Compound	Space group	Case	experimental value	Theory	Formation energy [eV/atom]
orthorhombic sodium silver sulfide Na5Ag3S4	No. 49	-	-	r²SCAN	-0.74
Ca7ZnHf12O32	Cm	-	-	r²SCAN	-3.53
rock-salt YSb	Fm-3m	-	formation enthalpy = -249.3 kJ/mol (powder, high-temperature direct synthesis calorimetry)	PBEsol	-1.21
langbeinite-type Cs2Mg2W3O12	-	-	-	HSE06	-2.38
rhombohedral cobalt tin fluoride CoSnF6	No. 148	-	-	r²SCAN+rVV10	-2.58
Cu3AsS4	P-43m	-	Cu3AsS4 (enargite, Pmn21): formation enthalpy = -179 kJ/mol, or -0.2319 eV/atom (298.15 K)	r²SCAN	-0.28
monoclinic manganese ruthenium antimonide MnRuSb6	No. 12	-	-	r²SCAN	-0.16
rhombohedral lutetium scandium nitride LuScN2	No. 166	-	-	PBE0	-1.95
triclinic CuCoP2O7	No. 1	-	-	r²SCAN+U	-2.00
monoclinic Cd4GeS6	No. 9	-	-	r²SCAN+rVV10	-0.69
FeTiSn(PO4)3	R3c	-	-	r²SCAN+U	-2.45
cubic vanadium platinum germanide V6PtGe	No. 200	-	-	OFR2	-0.40
hexagonal intermetallic LaMgGa	No. 189	-	-	r²SCAN	-0.55
monoclinic intermetallic Ag8In3	No. 12	-	-	r²SCAN	-0.05
BaPtCuAl5	Imm2	-	-	r²SCAN	-0.58
trigonal Zr18Al18C30Cl	No. 157	ISPIN = 1	-	r²SCAN	-0.63
rhombohedral mercury zinc sulfide HgZnS2	No. 160	-	-	HSE06+D3	-0.57
triclinic Ca8Cr7SbF40	No. 2	-	-	r²SCAN+U	-3.49
monoclinic intermetallic La3AgSn3	No. 12	-	-	PBEsol	-0.74
tetragonal lanthanum iron aluminum arsenide La6Fe9Al4As	No. 140	-	-	r²SCAN	-0.32
ErPdIn	P-62m	-	-	r²SCAN+rVV10	-0.92
cubic erbium hafnium nitride ErHf3N4	No. 221	-	-	r²SCAN	-1.92
tetragonal zirconium gallium antimonide Zr2GaSb3	No. 115	-	-	PBEsol	-0.66
tetragonal HfSiSe	No. 129	-	-	r²SCAN+rVV10	-1.13
HfTi3	P63/mmc	-	-	PBEsol	0.03
Ta2V3C4	C2/m	-	-	r²SCAN	-0.59
cubic calcium niobium oxide CaNb2O6	No. 200	-	CaNb2O6 (Pbcn): formation enthalpy = -2675.2 kJ/mol (298 K)	r²SCAN+rVV10	-3.06
monoclinic Ag16In15AlSe16S16	No. 5	-	-	HSEsol	-0.56
hexagonal Sb2Te	P-3m1	-	-	r²SCAN+rVV10	-0.07
ZnAl60Si15	I4	no spin	-	r²SCAN	0.14
monoclinic intermetallic Zr2CoNi6	No. 12	-	-	r²SCAN	-0.36
monoclinic zirconium nitride Zr5N3	No. 15	-	-	r²SCAN	-1.50